r²SCAN+D3(BJ) run on CdI2-type MgI2 [P-3m1], Se substituting for I, 1 in 18 finished: cell parameter a = 4.151 Å, lattice constant c = 6.852 Å, avg. dopant–NN distance (3 neighbors) = 2.646 Å, per-atom volume change ΔV/V_0 = -0.621 %
rev-vdW-DF2 run on ordered Ga₀.₂Al₀.₈Sb [Imm2], (100)-oriented surface, film thickness 8.7 Å finished: IP = 4.91 eV
DFT (PBEsol) run on MgCu2-type ZrV₂, neutral antisite vanadium on the zirconium sublattice, 24-atom supercell finished: DOS within ~0.4 eV of E_F = 1.762 states/eV per atom
PET-OMat-S+D3(BJ) (machine-learned potential) run on K4SeS [P4/mmm] finished: shear modulus (VRH average) = 8.27 GPa, Young's modulus (Voigt–Reuss–Hill average) = 21.84 GPa, mixing energy relative to K₂Se and K₂S in the Fm3̄m structure = 2.735 meV/atom, VRH Poisson's ratio = 0.321, polycrystalline P-wave velocity = 3.844 km/s, v_t (polycrystal) = 1.972 km/s
PBE0@PBE run on Mg1 O1, (110)-oriented surface, film thickness 6.0 Å finished: IP = 6.48 eV; vs expt.: Mg1 O1 (Fm-3m): ionisation energy = 6.7 eV (MIES)
PET-OMat-S (machine-learned potential) run on ordered Ge₀.₂₅Si₀.₇₅O₂ [C2], Al_{Si} defect (site 2 of 2), 1 out of 6 finished: ΔE_sub = 2.30 eV
revTPSS run on ordered Sc₀.₆In₀.₂Al₀.₂N [Imm2], (010)-oriented surface, film thickness 9.0 Å finished: IP = 3.89 eV
optB88-vdW run on Ni3 Sn4 [C2/m], (110)-oriented surface, film thickness 7.6 Å finished: γ_surf = 1.23 J m-2
DFT (PBE) run on Au1 Ni1 Sn2 [P3̄m1] finished: DOS within ~0.2 eV of E_F = 0.487 states/eV per atom, mean Fermi speed = 6.997 10⁵ m/s
DFT (PBEsol) run on Hf1 N4 Nb1 Zr2 [P6̄m2], B_{N} defect (next to 3 Nb and 3 Zr), 1 out of 16 finished: cell parameter a = 3.119 Å, lattice constant c = 10.85 Å, avg. dopant–NN distance (6 neighbors) = 2.272 Å, per-atom volume change ΔV/V_0 = 1.016 %
r²SCAN+D4 run on Bi3 Sb1 Te6 [Cm] finished: effective mass of electrons = 0.12 m₀
HSE06@PBE run on rock-salt KF finished: calculated VBM–CBM gap = 8.09 eV; vs expt.: band gap = 10.7 eV (rocksalt)
DFT (PBE) run on Cd1 S3 Sn1 [R3̄] finished: cell parameter a = 6.626 Å, lattice constant c = 18.04 Å, ρ = 4.755 g cm⁻³, ⟨d_NN⟩ = 2.569 Å, minimum interatomic distance = 2.567 Å
DFT (PBEsol) run on Ge2 Hf1 O16 Si2 Sn3 [Pmm2] finished: effective mass of electrons = 0.27 m₀
LAK run on ordered Ga₀.₄Al₀.₆As [R3m], (112̄0)-oriented surface, film thickness 8.1 Å finished: IP = 5.52 eV
r²SCAN+D3(BJ) run on alpha-MgH2 [P42/mnm], (100) surface, 9.0 Å film finished: IP = 6.41 eV
DFT (r2SCAN) run on Cd6 Hg5 Mg1 S6 Te6 [P31m] finished: mixing energy relative to CdHgSTe and CdMgSTe in the P3m1 structure = 16.87 meV/atom
DFT (r2SCAN) run on Ge1 Si1 Zr1 [F222] finished: cell volume per atom = 17.3 Å3/atom
DFT (PBEsol) run on Ag4 K1 Na1 S3 [Cm] finished: mixing energy relative to K₂Ag₄S₃ and Na₂Ag₄S₃ in the C2/m structure = 8.87 meV/atom
DFT (PBEsol) run on wurtzite CdS [P63mc], neutral Li interstitial, 36-atom cell, Cd-rich (remark: doubtful: it includes the strain energy of another functional's geometry) finished: formation energy E_f = -0.33 eV
DFT (PBE) run on PbSi11 [P3m1] finished: DOS within ~0.4 eV of E_F = 0.103 states/eV per atom
DFT (PBEsol) run on C40 VSi2 [P6422] finished: DOS within ~0.2 eV of E_F = 0.587 states/eV per atom
DFT (r2SCAN) run on ordered Hf₀.₇₅Zr₀.₂₅O₂ [Pmm2], Bi_{Hf} defect (site 1 of 2), 1 out of 6 (remark: doubtful: it includes the strain energy of another functional's geometry) finished: ΔE_sub = 8.91 eV
DFT (PBE) run on Nb finished: cell volume per atom = 18.1 Å3/atom; vs expt.: volume = 18.07 Å³/atom (diffraction)